DFT (r2SCAN) gives the Rb-Na-Zn-Bi compound RbNaZn$_2$Bi$_2$ [#164] a crystallographic density D$_x$ of 5.874 g/cc, an average distance from each atom to its closest neighbor of 2.993 Å, a lattice parameter a of 4.659 Å, a c-axis lattice parameter of 9.883 Å and an average nearest-neighbor distance at the 3-coordinate Bi site of 2.723 Å.
DFT-PBEsol gives the Hf-Mn-Co-Rh compound HfMnCoRh [#216] a frequency of the lowest Γ-point optical mode (negative values denote imaginary frequencies) of 177.9 cm^-1.
As measured, TiO2 (P42/mnm) has a smallest direct gap of 3.2 eV (rutile). hybrid DFT (HSE06) gives rutile titanium dioxide [#136] a computed minimum direct band gap of 3.361 eV.
PET-OMAD-S (machine-learned potential) gives the barium gold phosphide Ba$_2$AuP [#160] a bulk elastic modulus of 28 GPa.
AM05 gives Ti$_2$Si$_2$O$_7$ [#12] a density of electronic states g(E) within roughly 0.4 eV on either side of the Fermi level of 0.485 states/eV per atom, a DOS spin polarization near E$_F$ of 51.40 % and a maximum local spin moment of 0.737 μ_B.
hybrid DFT (HSE06) gives BaSi$_6$N$_8$O [#44] (at 6 GPa) a computed band gap of 5.63 eV.
DFT (r2SCAN) predicts that the copper gold bismuth selenide Cu$_2$AuBiSe$_4$ [#121] has a computed band gap of 0.00 eV.
DFT-PBEsol gives the molybdenum aluminum boride MoAlB$_4$ [#191] a bulk elastic modulus of 240 GPa.
HSEsol gives HfPb2GeO8 [Cmm2] (on the lattice of HfSn2GeO8) a computed band gap of 2.48 eV.
DFT-PBEsol gives CdHOBr [#186] a static dielectric constant ε$_0$ of 9.7.
rev-vdW-DF2 predicts that the Ti-Ir compound Ti$_2$Ir [#139] has a bulk elastic modulus of 189 GPa.
DFT-PBEsol gives the lithium chromium bromide LiCrBr$_4$ [#82] a volume per atom of 28.9 Å3/atom.
DFT-PBEsol predicts that NaSr2InI2Br4 [P1] (at 1 GPa) has a volume per atom of 36.0 Å3/atom.
WC gives tungsten digermanide [#139] a density of electronic states g(E) within roughly 0.2 eV on either side of the Fermi level of 0.282 states/eV per atom and an average Fermi velocity of 4.486 10⁵ m/s.
MACE-MPA-0+D3(BJ) (machine-learned potential) predicts that fluorite-type strontium chloride [#225] (-0.8% uniaxial strain along [110]) (remark: without LO-TO splitting) has a top zone-centre optical mode of 183 cm^-1.
PET-OMat-S (machine-learned potential) predicts that lanthanum yttrium oxide [#156] (1 + 1 superlattice) has an isotropic average of the lattice thermal conductivity tensor at 300 K of 3.701 W m-1 K-1, a κ$_L$ (⊥ c, 300 K) of 3.658 W m-1 K-1, a c-axis lattice thermal conductivity at 300 K of 3.787 W m-1 K-1 and an orientation-averaged phonon thermal conductivity at 300 K for isotopically pure material of 3.701 W m-1 K-1.
hybrid DFT (HSE06) predicts that the cesium lithium indium chloride Cs$_2$LiInCl$_6$ [#225] has a crystallographic density D$_x$ of 3.543 g/cc, an average distance from each atom to its closest neighbor of 2.777 Å, a lattice parameter a of 10.40 Å and an average nearest-neighbor distance at the 6-coordinate In site of 2.535 Å.
r2SCAN+rVV10 predicts that the palladium germanide Pd$_4$Ge [#65] has a density of electronic states g(E) within roughly 0.2 eV on either side of the Fermi level of 0.391 states/eV per atom.
HISS predicts that Cu$_2$CdSnTeS$_3$ [#8] has a CBM effective mass of 0.17 m0.
DFT (r2SCAN) gives the magnesium indium aluminum oxide MgInAlO$_4$ [#160] a frequency of the lowest Γ-point optical mode (negative values denote imaginary frequencies) of 124.9 cm^-1, an isotropic average of the lattice thermal conductivity tensor at 300 K of 26.50 W m-1 K-1, a κ$_L$ (⊥ c, 300 K) of 30.23 W m-1 K-1, a c-axis lattice thermal conductivity at 300 K of 19.05 W m-1 K-1 and an orientation-averaged phonon thermal conductivity at 300 K for isotopically pure material of 26.68 W m-1 K-1.
DFT-PBEsol predicts that the indium aluminum nitride InAlN$_2$ [#156] (-0.8% uniaxial strain along [1-100]) has a frequency of the lowest Γ-point optical mode (negative values denote imaginary frequencies) of 140.7 cm^-1, an isotropic average of the lattice thermal conductivity tensor at 300 K of 90.96 W m-1 K-1, a κ$_L$ (⊥ c, 300 K) of 99.91 W m-1 K-1, a c-axis lattice thermal conductivity at 300 K of 73.07 W m-1 K-1 and an orientation-averaged phonon thermal conductivity at 300 K for isotopically pure material of 91.92 W m-1 K-1.
DFT (r2SCAN) gives the Ca-Pt-Au-Al compound Ca$_2$Pt$_5$AuAl$_4$ [#65] a frequency of the lowest Γ-point optical mode (negative values denote imaginary frequencies) of 25.87 cm^-1.
optB88-vdW predicts that Cd5SSeTe3 [R3m] (+1.6% uniaxial strain along [0001]) has a strain energy of 1.155 meV per atom and a stress along the uniaxial loading direction (positive for tension) of 0.797 GPa.
optB88-vdW gives CaMgAsBr [#129] an enthalpy of formation of -1.41 eV/atom.
DFT (r2SCAN) predicts that the barium calcium fluoride Ba$_2$CaF$_6$ [#71] (remark: without LO-TO splitting) has a top zone-centre optical mode of 335 cm^-1.
TASK predicts that zinc hexafluorostannate [#148] (+1.5% biaxial strain in the (0001) plane) has a computed minimum direct band gap of 6.002 eV.
r2SCAN+rVV10 predicts that VSeTe [P3m1] has a total magnetic moment per atom of 0.43 μB per atom.
MACE-MPA-0 (machine-learned potential) gives lanthanum oxytelluride [#164] an enthalpy of formation of -3.05 eV/atom.
revTPSS gives the Ni-Pb compound Ni$_3$Pb [#221] (on the lattice of Pt3Pb) a density of electronic states g(E) within roughly 0.2 eV on either side of the Fermi level of 0.856 states/eV per atom, an average Fermi velocity of 1.160 10⁵ m/s, a DOS spin polarization near E$_F$ of -24.27 % and a maximum local spin moment of 0.058 μ_B.
DFT (LDA) predicts that InAl$_4$As$_3$Sb$_2$ [#44] (remark: doubtful: it includes the strain energy of another functional's geometry) has an enthalpy of formation of -0.26 eV/atom.
When VB (Cmcm) is measured, the volume is 9.16 Å³/atom (295 K, diffraction). rSCAN gives CrB-type vanadium monoboride [#63] a volume per atom of 9.0 Å3/atom.
DFT-PBEsol predicts that the Sc-Nb-Sn compound ScNbSn [#129] has a ρ$_{0λ}$ along c of 13.34 10⁻¹⁶ Ω m².